K4Na2TeO6 (P21/c): calculated and measured properties

Volume. In the lab it is 15.38 Å³/atom (diffraction). Calculations give 15.08 Å³/atom with r2SCAN+rVV10 and 15.35 Å³/atom with r2SCAN meta-GGA.